- trigonal SrMn$_{2}$F$_{6}$(10$\bar{1}$1) [P$\bar{3}$1m, trigonal], 10.5 Å thick: PBEsol+DMFT calculated band gap 6.23 eV
- orthorhombic Ca$_{3}$Nb$_{3}$Ir$_{6}$AlZn$_{2}$ [F222, orthorhombic]: r2SCAN calculated band gap 0.00 eV
- cubic Ba$_{2}$AuSb(110) [Fm$\bar{3}$m, cubic], 14.3 Å thick: HISS calculated band gap 0.92 eV
- FrZnBi, (11-20) film, about 9 Å thick, with As for the outermost Bi: HSE06 calculated band gap 1.37 eV
- hexagonal Sc$_{2}$Co$_{3}$Ga [P6$_{3}$/mmc, hexagonal]: PBEsol+SOC calculated band gap 0.00 eV
- MnNi$_{5}$, slab cut parallel to the (10$\bar{1}$0) plane, approximately 7 Å in thickness, {11-20}-oriented in the parent hexagonal frame, palladium in place of the outermost nickel: HSE06 calculated band gap 0.00 eV
- tetragonal FePt$_{4}$ [I4/m, tetragonal]: TASK calculated band gap 0.00 eV
- rhombohedral LaRh$_{2}$CoGa$_{4}$(11$\bar{2}$0) [R$\bar{3}$m, rhombohedral], 4.2 Å thick: HSE06 calculated band gap 0.00 eV
- rhombohedral BaLaAsSe [R3m, rhombohedral]: B3PW91 calculated band gap 1.74 eV
- tetragonal ScHfBi [P4/nmm, tetragonal]: HSE06 calculated band gap 0.00 eV
- monoclinic Mn$_{3}$PtNi$_{4}$ [C2/m, monoclinic]: HSE06 calculated band gap 0.00 eV
- ScNbN2 [P63/mmc], (11-20) surface, 6.1 Å film: r2SCAN calculated band gap 0.00 eV
- monoclinic Pb$_{4}$SnS$_{5}$(010) [C2/m, monoclinic], 4.1 Å thick: PBEsol calculated band gap 1.60 eV [measured: bulk Pb0.8Sn0.2S (alloy, Pnma): band gap = 1.22 eV (295 K, diffuse reflectance)]
- hexagonal Ir$_{2}$B$_{3}$(10$\bar{1}$0) [P6$_{3}$/mmc, hexagonal], 8.0 Å thick: HSE12 calculated band gap 0.00 eV
- rhombohedral PtNi$_{2}$Cu$_{3}$(0001) [R$\bar{3}$m, rhombohedral], 12.5 Å thick: PBEsol calculated band gap 0.00 eV
- cubic NaTl$_{2}$AlF$_{6}$(110) [Fm$\bar{3}$m, cubic], 8.8 Å thick: HSEsol+SOC calculated band gap 4.91 eV
- monoclinic Sr$_{2}$In$_{3}$Bi$_{2}$(110) [C2/m, monoclinic], 4.7 Å thick: HSE06 calculated band gap 0.00 eV
- orthorhombic MgSc$_{2}$In [Pmmm, orthorhombic]: HSE06 calculated band gap 0.00 eV
- CoPtAl2 [P21]: r²SCAN+rVV10 calculated band gap 0.00 eV
- orthorhombic In$_{5}$Ga$_{3}$ [Fmmm, orthorhombic]: r²SCAN+D3(BJ) calculated band gap 0.00 eV
- CaNiSiGe2 [I4mm], (100) surface, 8.4 Å film: TM calculated band gap 0.00 eV
- Mg2AuSn [P4/mmm], (110) surface, 13.8 Å film: MS-B86bl calculated band gap 0.00 eV
- MgIr4 [I4/m], (110) surface, 17.2 Å film: r2SCAN calculated band gap 0.00 eV
- tetragonal CsCaHF$_{2}$ [P4/mmm, tetragonal]: r2SCAN calculated band gap 4.90 eV